DFT results

DFT-HSE06 run on InGaB2As4 (P1) finished: calculated band gap = 0.92 eV
DFT-HSE06 run on Bi3Ca8AsO2 (Amm2) finished: calculated band gap = 1.65 eV
DFT-r2SCAN run on Nb2Sn3Se10 (C2/m), on the lattice of Nb2Sn3S10 finished: calculated band gap = 0.00 eV
r2SCAN+D3(BJ)-ATM run on SnAu6Pd (I4/mmm) finished: calculated band gap = 0.00 eV
r2SCAN+D3(BJ)-ATM run on Cu2InGaO4 (P-6m2) finished: calculated band gap = 0.80 eV
HISS run on Ni2Pd2CoFe5 (P4/mmm) finished: calculated band gap = 0.00 eV
PBEsol+U run on BiTiO3 (R-3c) finished: calculated band gap = 0.00 eV
vdW-DF-C09 run on PdCaP (P6_3/mmc), under biaxial strain of -2% in the (10-10) plane finished: calculated band gap = 0.00 eV
DFT-HSE06 run on ordered BaSn0.5Ge0.5O3 (P4/mmm) finished: calculated band gap = 1.86 eV
r2SCAN+D3(BJ)-ATM run on thiourea (CH4N2S) phase VI (Pnma), at 4 GPa finished: calculated band gap = 3.25 eV
DFT-HSE06 run on NiY6Ge2 (P-62m), biaxially strained by +2% in the (10-10) plane, cell otherwise fixed finished: calculated band gap = 0.00 eV
HSE06+D3 run on ordered In0.5Al0.5S0.25Te0.75 (P3m1), biaxially strained by +2% in the (0001) plane, cell otherwise fixed finished: calculated band gap = 1.02 eV
OFR2 run on Zn3Pt2Sr (C2/m) finished: calculated band gap = 0.00 eV
optPBE-vdW run on Bi3AuPd4Ba2 (P-4m2) finished: calculated band gap = 0.00 eV
DFT (LDA) run on NbTlNa2O4 (I-42m), under biaxial strain of +1% in the (110) plane finished: calculated band gap = 3.36 eV
DFT-r2SCAN run on Al2PtEu (Cmcm) finished: calculated band gap = 0.00 eV
DFT-HSE06 run on VHf2TiO8 (C222), under biaxial strain of -1% in the (100) plane (remark: doubtful: the cells may be in different spin or electronic states, so their differences needn't come from the stated change) finished: calculated band gap = 1.80 eV
sX-LDA run on AuAgN2O6 (P2) finished: calculated band gap = 3.09 eV
DFT-PBEsol run on In5Ag3 (Pmmm) finished: calculated band gap = 0.00 eV
DFT-PBEsol run on ordered MgSn0.5Si0.5As2 (I-4), under biaxial strain of +1% in the (100) plane finished: calculated band gap = 0.98 eV
revTPSS run on TaGe (F-43m) finished: calculated band gap = 0.00 eV
SCC-DFTB+LJ (tight binding) run on coronene (C24H12) finished: calculated band gap = 2.78 eV [measured: C24H12 (P21/c): optical gap 2.8 eV (film, 100 nm, electron energy-loss spectroscopy)]
DFT-HSE06 run on ordered In0.2Al0.8P0.2Sb0.8 (I-4), under 0.5 GPa finished: calculated band gap = 1.77 eV
LDA+SOC run on Mo5Ta3 (R32) finished: calculated band gap = 0.00 eV